First-principles data

With r2SCAN+rVV10, we obtain for orthorhombic MgSiN2 (Pna21) a bulk modulus of 188 GPa. Experiment gives it a bulk modulus of 184 GPa (powder). With r2SCAN+rVV10, we obtain for the (100) surface of HfSn2S4 (Pnma, No. 62) a surface energy of 0.38 J/m². Calculations on Tl2HgS4 (P-42m, No. 111) with r2SCAN+rVV10 yield a shear modulus of 15 GPa and a Young's modulus of 39 GPa. Calculations on CsIn2SbAs (Pmmn, No. 59) with GGA-PBEsol yield a density of 5.59 g/cm³, an energy above competing phases of 27 meV/atom and a states at Fermi level of 0.17 per eV per atom. Calculations on CdPo (F-43m, No. 216) with r2SCAN+rVV10 yield an energy of formation of -0.31 eV per atom. Calculations on MoO2 (Pbcn, No. 60) with GGA-PBEsol yield an energy of formation of -1.98 eV per atom. Measurements on MoO2 (P21/c) find a formation enthalpy of -588 kJ/mol (298 K). With r²SCAN, we obtain for K2Na2LiIn5O10 (R-3m) a density of 5.57 g/cm³, an energy above competing phases of 9 meV/atom and a cohesive energy of 4.15 eV/atom. With r2SCAN+U, we obtain for Fe2Pt2O7 (C2/c, No. 15) an energy of formation of -1.10 eV per atom.